Simulation summary

Compound, Symmetry, experiment, Method, Temperature derivative of the energy gap near 300 K at constant lattice parameters [meV/K], ε∞ (PBEsol), ε_static at the PBEsol level, Mean energy of the infrared-active phonon modes at the PBEsol level [meV]
marshite (copper(I) iodide), -, "electronic permittivity 5.5 (optical dielectric constant), static permittivity 6.5 (experimental value quoted from Hanson et al.)", PBEsol, 0.062, 8.1, 9.6, 19
SrMg2As2, P-3m1, -, PBEsol, -0.224, 9.4, 16.3, 27